Computed values

crystal	space group	system	functional	calculated E_gap [eV]	measured
BiSb₃S₂Te₄	-	2D form	PBE	0.8	-
rhombohedral LaAlO3	R-3c	-	GW (G0W0@PBE)	5.9	band gap 5.6 eV (single crystal, optical measurement)
W3SeS5	-	sheet	r2SCAN	2.0	-
InGaSe2	P-3m1	sheet, 2 layers	HSE06@PBE	1.7	-